First-principles data

| formula | symmetry | system | theory | remark | result | lab value |
|---|---|---|---|---|---|---|
| Ge5Sn | I-4m2 | +1.5% uniaxial strain along [001] | DFT (PBEsol) | - | density of states within about 0.2 eV of the Fermi level 0.051 states/eV per atom; energy relative to the unstrained cell 1.268 meV/atom; uniaxial stress, positive in tension 1.151 GPa | - |
| Ga₄Al | P4/nbm | constrained to the InGa₄ lattice | WC | - | density of states within about 0.2 eV of the Fermi level 0.412 states/eV per atom | - |
| NbVCN | R3m | - | DFT (PBEsol) | - | density of states within about 0.2 eV of the Fermi level 0.433 states/eV per atom; mean Fermi velocity 4.571 10⁵ m/s | - |
| Pd₆GeBi | R-3m | +3% equibiaxial strain in (0001) | DFT (PBE) | - | density of states within about 0.2 eV of the Fermi level 0.611 states/eV per atom; energy relative to the unstrained cell 18.31 meV/atom; mean in-plane stress, positive in tension 5.814 GPa | - |
| MoTi | C2/m | - | r2SCAN meta-GGA | - | density of states within about 0.2 eV of the Fermi level 1.064 states/eV per atom; mean Fermi velocity 3.598 10⁵ m/s | - |
| GaMn₃ | Pm-3n | - | vdW-DF2 | - | density of states within about 0.2 eV of the Fermi level 1.409 states/eV per atom; spin polarisation near the Fermi level 38.27 %; largest spin moment on one atom 0.427 μB | GaMn3 (D0_22, I4/mmm): ordered moment 3.29 μB (for Mn, 2b site, total magnitude, tilted 21 deg from c-axis, neutron diffraction) |
| MoMn | Pm-3m | - | DFT (PBE) | - | density of states within about 0.2 eV of the Fermi level 1.511 states/eV per atom; mean Fermi velocity 3.327 10⁵ m/s | - |
| WMoN2 | P-3m1 | -1% biaxial strain in the (0001) plane | DFT-LDA | - | density of states within about 0.2 eV of the Fermi level 0.417 states/eV per atom; mean Fermi velocity 7.727 10⁵ m/s | - |
| ZrNbN2 | P-6m2 | +3.6% uniaxial strain along [11-20] | DFT (PBE) | - | density of states within about 0.2 eV of the Fermi level 0.434 states/eV per atom; mean Fermi velocity 4.123 10⁵ m/s; energy relative to the unstrained cell 18.31 meV/atom; uniaxial stress, positive in tension 14.01 GPa | - |
| Fe3RhN | Pm-3m | - | DFT (PBEsol) | - | density of states within about 0.2 eV of the Fermi level 1.047 states/eV per atom; spin polarisation near the Fermi level -18.46 %; largest spin moment on one atom 2.414 μB | - |
| GaTaP | P-62m | uniaxial [0001] strain of +1% | r2SCAN meta-GGA | - | density of states within about 0.2 eV of the Fermi level 0.440 states/eV per atom | - |
| MoNbSe₂S₂ | P3m1 | uniaxial [1-100] strain of -1% | rev-vdW-DF2 | - | density of states within about 0.2 eV of the Fermi level 0.473 states/eV per atom | - |
| Ti4CN3 | Cmmm | +2% biaxial strain in the (001) plane, other dimensions held | LDA (VWN) | - | density of states within about 0.2 eV of the Fermi level 0.382 states/eV per atom | - |
| δ-SnAu | P6₃/mmc | uniaxial [11-20] strain of +1% | LAK | - | density of states within about 0.2 eV of the Fermi level 0.335 states/eV per atom; mean Fermi velocity 11.54 10⁵ m/s; energy relative to the unstrained cell 0.247 meV/atom; uniaxial stress, positive in tension 0.306 GPa | - |
| B2 CoHf | - | - | DFT (PBE) | doubtful | density of states within about 0.2 eV of the Fermi level 0.837 states/eV per atom; spin polarisation near the Fermi level 3.25 %; Drude plasma energy (mean over directions) 5.002 eV; resistivity times mean free path, ρλ (mean over directions) 9.794 10⁻¹⁶ Ω m² | - |
| NiCo | Pm-3m | - | r2SCAN meta-GGA | - | density of states within about 0.2 eV of the Fermi level 1.155 states/eV per atom; mean Fermi velocity 3.547 10⁵ m/s; spin polarisation near the Fermi level -75.30 %; largest spin moment on one atom 1.926 μB | NiCo (alloy, Fm-3m): ordered moment 1.8 μB (for Co, neutron diffuse scattering) |
| MnS | Fm-3m | - | r2SCAN meta-GGA | not the ground state | density of states within about 0.2 eV of the Fermi level 0.100 states/eV per atom; spin polarisation near the Fermi level 25.70 %; shear modulus (Hill average) 42.54 GPa; Young's modulus (Hill average) 107.3 GPa; elastic constant C11 129.4 GPa; elastic constant C12 47.74 GPa | C11 143 GPa (NaCl structure), C12 74 GPa (NaCl structure) |
| RuFeCr₂N | P4/mmm | - | DFT (PBE) | - | density of states within about 0.2 eV of the Fermi level 1.263 states/eV per atom; shear modulus (Hill average) 167.3 GPa; Young's modulus (Hill average) 422.5 GPa; elastic constant C11 566.5 GPa; elastic constant C12 162.0 GPa; elastic constant C13 162.6 GPa | - |
| MoNbSi₄ | Cmmm | - | r2SCAN meta-GGA | - | density of states within about 0.2 eV of the Fermi level 0.267 states/eV per atom | - |
| α-Zr | P6₃/mmc | - | WC | - | density of states within about 0.2 eV of the Fermi level 1.044 states/eV per atom; mean Fermi velocity 3.236 10⁵ m/s | - |
| TiFe₂SrO₆ | P4/mmm | - | DFT-LDA | doubtful | density of states within about 0.2 eV of the Fermi level 0.676 states/eV per atom; spin polarisation near the Fermi level -73.68 %; largest spin moment on one atom 2.336 μB | - |
| LiYSi | P-62m | -3.6% equibiaxial strain in (0001) | DFT-LDA | doubtful | density of states within about 0.2 eV of the Fermi level 0.118 states/eV per atom | - |
| NiCrAs | P-62m | +6.75% shear deformation between [11-20] and [1-100] | r2SCAN meta-GGA | - | density of states within about 0.2 eV of the Fermi level 0.269 states/eV per atom; spin polarisation near the Fermi level 9.09 %; largest spin moment on one atom 3.369 μB | unstrained NiCrAs (P-62m): ordered moment 1.25 μB (powder, for Cr, neutron diffraction) |
| PtSrSb | P-6m2 | +1.5% equibiaxial strain in (0001) | PBE+SOC | - | density of states within about 0.2 eV of the Fermi level 0.488 states/eV per atom; mean Fermi velocity 5.793 10⁵ m/s | - |